Simulation summary

## LaHfNbO6 (No. 163), -1% (0001) biaxial strain
PBEsol results
mean atomic volume: 14.0 A^3/atom

## SrScAu2Ga2 (No. 164)
LDA results
electronic density of states near the Fermi level (within about 0.2 eV): 0.473 states/eV per atom

## MoN2F4 (No. 2), ε_[100] = -0.8%, uniaxial
rVV10 results
magnetic moment: 0.29 Bohr magnetons per atom

## FrSr2F5 (No. 139)
HSE06 results
lowest optical-branch frequency at the BZ center (negative for an imaginary mode): -26.81 cm^-1

## LiO (Pnma)
PBEsol results
remark: doubtful
mean κ_lat (T = 300 K): 6.226 W m⁻¹ K⁻¹
average lattice thermal conductivity of the isotopically pure crystal at 300 K: 6.245 W m⁻¹ K⁻¹

## Sn3Te (No. 123)
r2SCAN results
mean atomic volume: 30.0 A^3/atom

## NiSnO3 (No. 148)
optPBE-vdW results
magnetic moment: 0.40 Bohr magnetons per atom

## Cu2CdSiS4 (No. 31), ε_[010] = -0.75%, uniaxial
M05-2X results
computed band-gap energy: 5.04 eV
lab value: unstrained Cu2CdSiS4 (Pmn21): optical gap 2.52 eV (at an unstated temperature, by diffuse reflectance spectroscopy)

## As2Se3 (C2/m), -1.5% uniaxial strain along [010], other dimensions held
r2SCAN+D3(BJ) results
remark: without LO-TO splitting
maximum zone-center phonon frequency (no LO-TO splitting): 256 cm^-1

## CuZrP2 (No. 129)
PBEsol results
Hill shear modulus: 71.71 GPa
modulus of elasticity (Hill average): 185.6 GPa
elastic stiffness constant C11: 250.6 GPa
elastic stiffness constant C12: 103.8 GPa
elastic stiffness constant C13: 104.1 GPa
elastic stiffness constant C33: 230.2 GPa

## MgCd2HgS4 (No. 121), +0.5% (001) biaxial strain
PBEsol results
remark: doubtful
orientationally averaged electronic relative permittivity ε_r,∞: 6.311
long-wavelength index of refraction (isotropic average): 2.512

## Mo4SnPN2 (No. 187)
r2SCAN+SOC results
ΔH_f: -0.19 eV/atom

## TaRuNi4 (F-43m)
LDA+SOC results
electronic density of states near the Fermi level (within about 0.2 eV): 1.211 states/eV per atom
highest spin magnetic moment among all atomic sites: 0.237 μ_B
highest atom-resolved orbital moment m_L in absolute value: 0.009 μ_B

## Sc3Cu2Zn (P4/mmm)
r2SCAN results
unit-cell edge length a: 3.251 Å
c-axis lattice parameter: 9.910 Å
crystallographic density D_x: 5.190 g/cm^3
average distance from each atom to its closest neighbor: 2.811 Å
minimum first-shell distance around Cu: 2.790 Å
distance from copper to the furthest atom in its first coordination sphere: 2.827 Å

## MgTiAuCu (F-43m)
rVV10 results
electronic density of states near the Fermi level (within about 0.2 eV): 0.610 states/eV per atom
mean Fermi velocity ⟨v_F⟩: 3.529 10⁵ m/s
Hill shear modulus: 41.24 GPa
modulus of elasticity (Hill average): 109.8 GPa
elastic stiffness constant C11: 133.3 GPa
elastic stiffness constant C12: 96.63 GPa

## ordered ZnS0.5Se0.5 (No. 122), +0.5% (110) biaxial strain
HSE06 results
unit-cell edge length a: 5.567 Å
c-axis lattice parameter: 11.17 Å
crystallographic density D_x: 4.639 g/cm^3
average distance from each atom to its closest neighbor: 2.387 Å
minimum first-shell distance around Zn: 2.361 Å
distance from zinc to the furthest atom in its first coordination sphere: 2.469 Å

## ScPdSn (No. 186)
PBEsol results
remark: doubtful
electronic density of states near the Fermi level (within about 0.2 eV): 0.758 states/eV per atom

## O3-NaCoO2 (No. 166)
PBEsol+U results
mean atomic volume: 9.4 A^3/atom

## Si3Sb4 (No. 227)
LDA results
mean atomic volume: 25.2 A^3/atom

## SnHg3ZnTe5 (No. 160)
HSE06 results
ΔH_f: -0.27 eV/atom

## ordered Zr0.5Ti0.5Se2 (No. 10)
vdW-DF2 results
mean atomic volume: 26.9 A^3/atom
lab value: volume 23.13 Å³/atom (diffraction)

## Ta6AgAu3 (Amm2)
PBEsol results
longitudinal sound speed in the polycrystalline material: 4.234 km/s
transverse sound velocity v_t of the polycrystalline aggregate: 2.089 km/s
Debye temperature Θ_D from the average sound velocity: 270.4 K

## BaSrAg4Ge2Si2 (Amm2)
SevenNet-l3i5 (machine-learned potential) results
remark: without LO-TO splitting
maximum zone-center phonon frequency (no LO-TO splitting): 319 cm^-1

## Nb2PtAl3 (No. 65)
PET-OMat-S (machine-learned potential) results
mean atomic volume: 16.1 A^3/atom

## Mo3S5Se (P3m1)
rVV10 results
remark: without LO-TO splitting
maximum zone-center phonon frequency (no LO-TO splitting): 442 cm^-1

## ZnAlSbTe (No. 160)
SCAN results
computed lowest direct bandgap: 1.429 eV

## H2As2ZrO6 (No. 164)
HSE06+D3 results
lowest optical-branch frequency at the BZ center (negative for an imaginary mode): -78.81 cm^-1

## InGa3PSb3 (No. 25)
OFR2 results
ΔH_f: -0.18 eV/atom

## Sr2FeAuO6 (R-3)
AM05 results
remark: not the ground state
magnetic moment: 0.36 Bohr magnetons per atom

## Hf2WNi (No. 123)
RPA@r2SCAN results
ΔH_f: -0.13 eV/atom

## LiNiTe2 (No. 166)
SevenNet-l3i5 (machine-learned potential) results
Hill shear modulus: 13.83 GPa
modulus of elasticity (Hill average): 37.18 GPa
elastic stiffness constant C11: 67.32 GPa
elastic stiffness constant C12: 33.40 GPa
elastic stiffness constant C13: 30.48 GPa
elastic stiffness constant C33: 44.58 GPa

## CrAgSe4 (P2/m)
MACE-MPA-0 (machine-learned potential) results
Debye temperature Θ_D from the average sound velocity: 210.9 K